{"compound": "RbBiO2", "space_group": "R-3m, No. 166", "method": "r²SCAN+rVV10", "enthalpy of formation [eV per atom]": -1.39}
{"compound": "NaTiO2", "space_group": "Pmmn", "method": "DFT-r2SCAN", "enthalpy of formation [eV per atom]": -2.66}
{"compound": "Ta3VCo3", "space_group": "P6/mmm, No. 191", "method": "DFT-r2SCAN", "enthalpy of formation [eV per atom]": -0.13}
{"compound": "potassium tetrafluoroferrate(III) (KFeF4)", "space_group": "Pmm2, No. 25", "measured": "KFeF4 (Pmn21): volume = 15.11 Å³/atom (diffraction)", "method": "DFT-HSE06", "V/N [Å³/atom]": 15.7}